[RPBE] strontium zirconium selenide (Pnma, orthorhombic), compare: elements: V_RPBE = 27.57 Å3/atom, E_form (GGA-RPBE) = -1.538 eV per atom
[RPBE] Li2Fe4S7 (P1, triclinic), compare: mixture: V_RPBE = 21.74 Å3/atom, E_form (GGA-RPBE) = -0.520 eV per atom, maximum local magnetic moment (RPBE) = 3.16 μB
[RPBE] Cs4SrCl6 (R-3c), compare: mixture: V_RPBE = 44.91 Å3/atom, E_form (GGA-RPBE) = -2.113 eV per atom
[RPBE] Ta11W3Pt2Se2 (P4mm, tetragonal), compare: mixture: V_RPBE = 19.56 Å3/atom, E_form (GGA-RPBE) = -0.307 eV per atom
[RPBE] CsLa2CuSe6 (C2/c, monoclinic), compare: mixture: V_RPBE = 32.68 Å3/atom, E_form (GGA-RPBE) = -1.254 eV per atom
[RPBE] HoSeF (P4/nmm, tetragonal), compare: structure (remark: 4f levels left out): V_RPBE = 18.29 Å3/atom, E_form (GGA-RPBE) = -2.707 eV per atom
[RPBE] potassium perchlorate (Pnma, orthorhombic), compare: mixture: V_RPBE = 18.57 Å3/atom, E_form (GGA-RPBE) = -0.500 eV per atom; vs expt.: volume = 14.80 Å³/atom (120 K, diffraction), formation enthalpy = -433.46 kJ/mol (298 K)
[RPBE] CsCu3Se2 (P-3m1, trigonal), compare: mixture: V_RPBE = 34.01 Å3/atom, E_form (GGA-RPBE) = -0.488 eV per atom
[RPBE] RhPdAs (Pnma, orthorhombic), compare: mixture: V_RPBE = 15.70 Å3/atom, E_form (GGA-RPBE) = -0.414 eV per atom
[RPBE] MnB2O4 (C2/c), compare: mixture: V_RPBE = 9.12 Å3/atom, E_form (GGA-RPBE) = -1.961 eV per atom, maximum local magnetic moment (RPBE) = 4.13 μB
[RPBE] La2SbAs (R-3m, rhombohedral), compare: mixture: V_RPBE = 33.19 Å3/atom, E_form (GGA-RPBE) = -1.396 eV per atom
[RPBE] eta-W3Ni3C, compare: mixture: V_RPBE = 12.35 Å3/atom, E_form (GGA-RPBE) = -0.019 eV per atom